Computed values

1. Ta2Mo4CN5 (space group P3m1), -2% biaxial strain in the (0001) plane: GGA-PBE lattice constant a 2.839 Å, c lattice constant 17.45 Å, density 11.28 g/cc, average nearest-neighbour interatomic distance 2.176 Å, distance from tantalum to the closest atom in its first coordination shell 2.199 Å, longest Ta bond length in the first coordination shell 2.229 Å
2. InGaAl2O6 (space group Cm), +3% biaxial strain in the (010) plane: GGA-PBEsol lattice constant a 12.71 Å, lattice constant b 3.027 Å, c lattice constant 6.033 Å, density 4.910 g/cc, average nearest-neighbour interatomic distance 1.873 Å, distance from gallium to the closest atom in its first coordination shell 1.836 Å
3. LiFeGeO4 (space group P6222): PBE+U lattice constant a 5.565 Å, c lattice constant 12.36 Å
4. ordered Hf0.25Ti0.75Si (space group Pmmm), -1% uniaxial strain along [010]: GGA-PBEsol lattice constant a 3.695 Å, lattice constant b 4.192 Å, c lattice constant 7.638 Å, density 6.098 g/cc, average nearest-neighbour interatomic distance 2.638 Å, distance from silicon to the closest atom in its first coordination shell 2.611 Å
5. CoNiAl2 (space group P4/mmm): GGA-PBE lattice constant a 4.061 Å, c lattice constant 2.888 Å, density 5.982 g/cc, average nearest-neighbour interatomic distance 2.492 Å, distance from cobalt to the closest atom in its first coordination shell 2.492 Å, longest Co bond length in the first coordination shell 2.492 Å
6. CdZnSn2O6 (space group R3), -0.5% uniaxial strain along [11-20]: r2SCAN meta-GGA lattice constant a 5.415 Å, c lattice constant 14.49 Å, density 6.949 g/cc, average nearest-neighbour interatomic distance 2.063 Å, distance from tin to the closest atom in its first coordination shell 2.034 Å, longest Sn bond length in the first coordination shell 2.137 Å
7. In2Ga2As3Sb (space group Pm): GGA-PBEsol lattice constant a 5.956 Å, lattice constant b 4.218 Å, c lattice constant 8.517 Å, density 5.553 g/cc, average nearest-neighbour interatomic distance 2.528 Å, ∠(a, c) of the conventional cell 90.09 degrees
8. VBr3, sheet: GGA-PBEsol lattice constant a 6.305 Å, average nearest-neighbour interatomic distance 2.509 Å, thickness d from the bottommost to the topmost atom 2.899 Å, distance from vanadium to the closest atom in its first coordination shell 2.509 Å, longest V bond length in the first coordination shell 2.509 Å
9. La3Ti2N3O4 (space group I-4m2), at 8 GPa: GGA-PBEsol lattice constant a 3.854 Å, c lattice constant 20.25 Å, density 6.827 g/cc, average nearest-neighbour interatomic distance 2.104 Å
10. BiO2 (space group P42/mnm), at 2 GPa: r2SCAN meta-GGA lattice constant a 5.081 Å, c lattice constant 3.531 Å, density 8.780 g/cc, average nearest-neighbour interatomic distance 2.210 Å, distance from bismuth to the closest atom in its first coordination shell 2.210 Å, longest Bi bond length in the first coordination shell 2.243 Å
11. Cd2HgTe3 (space group Imm2): GGA-PBE lattice constant a 4.700 Å, lattice constant b 14.07 Å, c lattice constant 6.617 Å, density 6.135 g/cc, average nearest-neighbour interatomic distance 2.869 Å
12. InGa4As5 (space group I-4m2), -2% biaxial strain in the (110) plane: GGA-PBEsol lattice constant a 4.059 Å, c lattice constant 28.22 Å, density 5.494 g/cc, average nearest-neighbour interatomic distance 2.458 Å, distance from indium to the closest atom in its first coordination shell 2.581 Å, longest In bond length in the first coordination shell 2.581 Å
13. WMoO6 (space group P4mm), at 9 GPa: GGA-PBEsol lattice constant a 5.242 Å, c lattice constant 3.861 Å, density 5.882 g/cc, average nearest-neighbour interatomic distance 1.805 Å, longest O bond length in the first coordination shell 1.879 Å, relative volume change -4.858 %
14. MnFeNi (space group Imm2), -1.2% biaxial strain in the (001) plane: GGA-PBEsol (remark: doubtful) lattice constant a 2.382 Å, lattice constant b 3.420 Å, c lattice constant 7.339 Å, density 9.413 g/cc, average nearest-neighbour interatomic distance 2.382 Å, distance from manganese to the closest atom in its first coordination shell 2.382 Å
15. CsInOS (space group Pmm2), at 1.5 GPa: GGA-PBE lattice constant a 3.614 Å, lattice constant b 4.078 Å, c lattice constant 7.287 Å, density 4.574 g/cc, average nearest-neighbour interatomic distance 2.393 Å, distance from cesium to the closest atom in its first coordination shell 2.826 Å
16. ordered Hf0.6Zr0.4C (space group R-3m), -1% uniaxial strain along [0001]: GGA-PBEsol lattice constant a 3.283 Å, c lattice constant 39.71 Å, density 10.46 g/cc, average nearest-neighbour interatomic distance 2.309 Å, distance from zirconium to the closest atom in its first coordination shell 2.322 Å, longest Zr bond length in the first coordination shell 2.325 Å
17. Pb2ZrTiO6 (space group I4mm), -0.75% biaxial strain in the (001) plane: GGA-PBEsol lattice constant a 5.626 Å, c lattice constant 8.395 Å, density 8.117 g/cc, average nearest-neighbour interatomic distance 2.042 Å, distance from zirconium to the closest atom in its first coordination shell 1.944 Å, longest Zr bond length in the first coordination shell 2.390 Å
18. Cu3Al5 (space group Pmm2), -2.25% uniaxial strain along [001]: GGA-PBE lattice constant a 3.801 Å, lattice constant b 5.701 Å, c lattice constant 5.312 Å, density 4.696 g/cc, average nearest-neighbour interatomic distance 2.613 Å, distance from copper to the closest atom in its first coordination shell 2.580 Å
19. AgCoAl (space group I4mm), +3% biaxial strain in the (001) plane: GGA-PBEsol lattice constant a 2.970 Å, c lattice constant 9.285 Å, density 7.855 g/cc, average nearest-neighbour interatomic distance 2.508 Å, distance from cobalt to the closest atom in its first coordination shell 2.402 Å, longest Co bond length in the first coordination shell 2.402 Å
20. ordered Zr0.5Ti0.5O2 (space group P21/m), -1.5% biaxial strain in the (100) plane: GGA-PBE lattice constant a 5.388 Å, lattice constant b 3.408 Å, c lattice constant 7.303 Å, density 5.138 g/cc, average nearest-neighbour interatomic distance 1.965 Å, distance from oxygen to the closest atom in its first coordination shell 1.924 Å [experiment: unstrained Zr0.5Ti0.5O2 (orthorhombic, Pbcn): density 5.15 g/cm³ (theoretical density from unit cell)]
21. In6Se5S, sheet: r2SCAN meta-GGA lattice constant a 4.012 Å, lattice constant b 20.83 Å, average nearest-neighbour interatomic distance 2.620 Å, thickness d from the bottommost to the topmost atom 5.372 Å
22. Li (space group Fm-3m), +2% biaxial strain in the (111) plane: GGA-PBEsol lattice constant a 4.368 Å, density 0.553 g/cc, average nearest-neighbour interatomic distance 3.060 Å, distance from lithium to the closest atom in its first coordination shell 3.060 Å, longest Li bond length in the first coordination shell 3.117 Å, strain perpendicular to the (111) plane -0.828 % [experiment: unstrained Li (Fm-3m): a = 4.404 Å (compiled diffraction value); unstrained Li (ccp, Fm-3m): density 0.5445 g/cm³ (78 K)]
23. Rb3AgMnO4 (space group C2/c): PBE+U lattice constant a 10.23 Å, lattice constant b 9.979 Å, c lattice constant 7.648 Å, ∠(a, c) of the conventional cell 96.50 degrees
24. YSc2N3 (space group Immm), at 6 GPa: GGA-PBE lattice constant a 3.250 Å, lattice constant b 4.627 Å, c lattice constant 9.773 Å, density 4.991 g/cc, average nearest-neighbour interatomic distance 2.257 Å